V₂Ni in Fm3̄m, at a pressure of 3 GPa
functional: r²SCAN
calculated band gap: 0.00 eV

KLaTa2O6 in P4/mmm
functional: MACE-MPA-0 (machine-learned potential)
bulk modulus K: 191 GPa

NbMoS4, sheet, -1% biaxial strain in its plane
functional: GFN1-xTB (tight binding)
calculated band gap: 0.00 eV

ReSSe in P3̄m1, +2% equibiaxial strain in (0001)
functional: PBE+D3(BJ)
strain perpendicular to the (0001) plane: -1.841 %

In₃GaAs₄ in P4̄3m
functional: PBE+D3
mean atomic volume: 27.7 Å³ per atom

NaFeGe₃O₈ in P1̄
functional: PBE+U
E_form: -2.04 eV/atom

NiAs in P63/mmc, started as wurtzite
functional: PBE
E_form: -0.03 eV/atom
expt.: formation enthalpy = -0.37981 eV/atom (single crystal, 298.15 K)

Bi₂FeAlO₆ in R3, uniaxially strained by +3% along [0001]
functional: PBE
average transverse strain: -0.284 %

K₂ClBr in R3̄m
functional: HSE06@PBE
calculated band gap: 5.81 eV

vanadium(III) chloride, two-dimensional structure, biaxial in-plane strain ε = -1.2%
functional: LDA
workfunction: 5.93 eV

barium titanium oxide in I4/m
functional: PBE
mean atomic volume: 15.7 Å³ per atom
expt.: BaTiO3 (R3m): volume = 12.84 Å³/atom (diffraction)

MoSSe, two-dimensional structure, biaxial in-plane strain ε = +3%
functional: PBEsol
elastic strain energy: 23.96 meV atom⁻¹
average in-plane stress σ2D (+ tensile, − compressive): 4.201 N/m